Calculations on H3O8PRb2Se [#7] with r²SCAN yield a static dielectric constant of 5.7.
Calculations on HfO2 [Pbcn] with r²SCAN yield a static dielectric constant of 21.6. In experiments on HfO2 (phase not stated), the static permittivity is 25 (298 K).
Calculations on Ga2H3O9P3 [#176] with r²SCAN yield a static dielectric constant of 6.0.
With r²SCAN, we obtain for chalcopyrite AlCuSe2 a static dielectric constant of 8.9. In the lab, it shows a static permittivity of 8.28 (in the basal plane, polarised infrared reflectivity).
With r²SCAN+U and HSE06, we obtain for weberite F7InNa2Ni a static dielectric constant of 6.8.
With PBEsol+U, we obtain for IrLi8O6 [#148] a static dielectric constant of 11.9.
With r²SCAN, we obtain for kieserite-type MgSeO4·H2O a static dielectric constant of 5.8.
Calculations on Ba2O3Zn [#15] with r²SCAN yield a static dielectric constant of 15.5.